Computed values

formula; space group; system; theory; remark; result; expt.
cubic perovskite thallium manganese chloride; Pm-3m; -; LDA; -; unit cell dimension a 4.816 Å; a = 5.02 Å (G0, cubic perovskite, 330 K)
Ru2TiGe; Fm-3m; -; revTPSS; -; cell volume per atom 13.6 Å³/atom; -
rhombohedral bismuth telluride; -; -; r2SCAN+rVV10; the highest of several in any direction; LO phonon frequency at Γ 144 cm-1; -
Ba2B10O17; P-1; -; MS2; it relaxed far from the starting structure; cell volume per atom 10.8 Å³/atom; volume 10.64 Å³/atom (296 K, diffraction)
NbMn2; P63/mmc; -; RPBE; -; "unit cell dimension a 4.860 Å; unit-cell edge length c 7.992 Å"; a = 4.86, c = 7.96 Å (MgZn2 type (C14))
triclinic copper tungstate; P-1; -; LDA; -; formation energy from the elements -1.87 eV/atom; formation enthalpy -1105 kJ/mol (298 K)
rocksalt potassium bromide; Fm-3m; -; r2SCAN+rVV10, Reuss's bound at 300 K; -; B0 15 GPa; bulk modulus 15 GPa
Mg2Si (magnesium silicide); Fm-3m; on the r2SCAN structure; r2SCAN with independent particles and G0W0's gap, where absorption reaches 1 per μm; by direct transitions alone, 1.90 eV above the indirect gap; computed optical band gap energy 2.68 eV; band gap 0.77 eV (antifluorite, 0 K)
ZrSnS3; Pnma; -; r2SCAN0; -; cell volume per atom 25.1 Å³/atom; volume 23.63 Å³/atom (295 K, diffraction)
Cs2Ag2TiS4; P42/mcm; -; revPBE; -; computed band gap Eg 1.74 eV; band gap 2.44 eV (optical absorption)
crednerite (CuMnO2); -; -; PBEsol; -; "elastic stiffness c33 380 GPa; elastic stiffness c44 29.8 GPa; elastic stiffness c66 38.6 GPa"; -
calciotantite (CaTa4O11); -; -; r2SCAN+D3; -; electronic dielectric constant 4.74; -
full-Heusler Co2FeGe; -; -; optB86b-vdW; -; cell volume per atom 11.5 Å³/atom; -
FeGe(OH)6; P1; -; HSEsol; -; formation energy from the elements -1.36 eV/atom; -
CsGdHgSe3; Cmcm; -; AM05; -; computed minimum direct band gap 1.31 eV; band gap 2.54 eV (orthorhombic, single crystal, (010) face)
2H-tungsten diselenide; -; -; PBE; -; unit-cell edge length c 15.251 Å; a = 3.282, c = 12.937 Å (2H)